How well do first-principles methods describe NdB6 (Pm-3m)?

Lattice constant a
- calculated, DFT (PBEsol): 4.109 Å
- calculated, revPBE: 4.156 Å
- calculated, RPBE: 4.162 Å
- calculated, vdW-DF-cx: 4.126 Å
- calculated, r²SCAN-L: 4.128 Å
- calculated, HSEsol: 4.102 Å
- calculated, AM05: 4.108 Å
- calculated, revPBE+D3: 4.097 Å
- calculated, optB88-vdW: 4.133 Å
- calculated, DFT (PBE): 4.135 Å
- calculated, r²SCAN+rVV10: 4.123 Å
- calculated, DFT (r2SCAN): 4.127 Å
- calculated, hybrid DFT (HSE06): 4.12 Å
- calculated, MS2: 4.11 Å
- expt.: 4.128 Å
- expt.: 4.126 Å (CaB6 type, single crystal, X-ray diffraction)

Formation energy
- calculated, the RPA on formation and cohesion (on r²SCAN's orbitals): -0.43 eV/atom
- calculated, HSE06+D3: -0.552 eV/atom
- calculated, r²SCAN+D3: -0.552 eV/atom
- calculated, revTPSS: -0.507 eV/atom
- calculated, DFT (LDA): -0.477 eV/atom
- calculated, AM05: -0.467 eV/atom
- calculated, PBE0: -0.517 eV/atom
- calculated, r²SCAN+D4: -0.552 eV/atom
- calculated, BLYP: -0.474 eV/atom
- calculated, revPBE: -0.465 eV/atom
- calculated, DFT (PBE): -0.474 eV/atom
- calculated, DFT (r2SCAN): -0.548 eV/atom
- calculated, DFT (PBEsol): -0.471 eV/atom
- calculated, hybrid DFT (HSE06): -0.516 eV/atom
- expt.: -327 kJ/mol, or -0.484 eV per atom (formation enthalpy, at 298 K)

Bulk modulus
- calculated, revTPSS: 180 GPa
- calculated, B3LYP: 176 GPa
- calculated, SCAN: 184 GPa
- calculated, DFT (r2SCAN): 182 GPa
- calculated, hybrid DFT (HSE06): 183 GPa
- calculated, vdW-DF3-opt2: 179 GPa
- calculated, PBE0: 184 GPa
- calculated, DFT (PBEsol): 181 GPa
- calculated, DFT (PBE): 175 GPa
- calculated, vdW-DF-cx: 177 GPa
- calculated, r²SCAN+rVV10: 184 GPa
- calculated, HSE06+D3: 191 GPa
- calculated, DFT (LDA): 190 GPa
- calculated, HSEsol: 187 GPa
- expt.: 205 GPa (200 K, from elastic constants)

Volume
- calculated, revPBE: 10.25 Å³/atom
- calculated, LAK: 10.16 Å³/atom
- calculated, vdW-DF2: 10.35 Å³/atom
- calculated, DFT (PBEsol): 9.92 Å³/atom
- calculated, hybrid DFT (HSE06): 9.99 Å³/atom
- calculated, vdW-DF3-opt2: 9.98 Å³/atom
- calculated, DFT (PBE): 10.1 Å³/atom
- calculated, PBE0: 9.98 Å³/atom
- calculated, vdW-DF-cx: 10.04 Å³/atom
- calculated, DFT (LDA): 9.68 Å³/atom
- calculated, BLYP: 10.32 Å³/atom
- calculated, DFT (r2SCAN): 10.06 Å³/atom
- calculated, revPBE+D3: 9.83 Å³/atom
- calculated, r²SCAN-L: 10.05 Å³/atom
- expt.: 10.05 Å³/atom (diffraction)

C44
- calculated, r²SCANh: 72.4 GPa
- calculated, MS2: 68.7 GPa
- calculated, hybrid DFT (HSE06): 70.2 GPa
- calculated, DFT (PBE): 66.5 GPa
- calculated, RPBE: 62.7 GPa
- calculated, revPBE: 63.5 GPa
- calculated, r²SCAN0: 70.9 GPa
- calculated, DFT (r2SCAN): 74.3 GPa
- calculated, PBE0: 65.3 GPa
- calculated, DFT (PBEsol): 66.9 GPa
- calculated, DFT (LDA): 72.4 GPa
- calculated, rVV10: 68.1 GPa
- calculated, MACE-MPA-0 (machine-learned potential): 62.89 GPa
- calculated, revPBE+D3: 70.5 GPa
- expt.: 59 GPa (single crystal, 200 K, ultrasonic)

C11
- calculated, PBE+D3: 482 GPa
- calculated, DFT (PBE): 462 GPa
- calculated, DFT (r2SCAN): 485 GPa
- calculated, vdW-DF2: 432 GPa
- calculated, optB88-vdW: 461 GPa
- calculated, MACE-MPA-0 (machine-learned potential): 404.2 GPa
- calculated, AM05: 480 GPa
- calculated, revTPSS: 481 GPa
- calculated, SCAN: 492 GPa
- calculated, RPBE: 444 GPa
- calculated, DFT (PBEsol): 477.1 GPa
- calculated, hybrid DFT (HSE06): 490 GPa
- calculated, PBE0: 489 GPa
- calculated, vdW-DF3-opt2: 473 GPa
- expt.: 469 GPa (single crystal, 200 K, ultrasonic)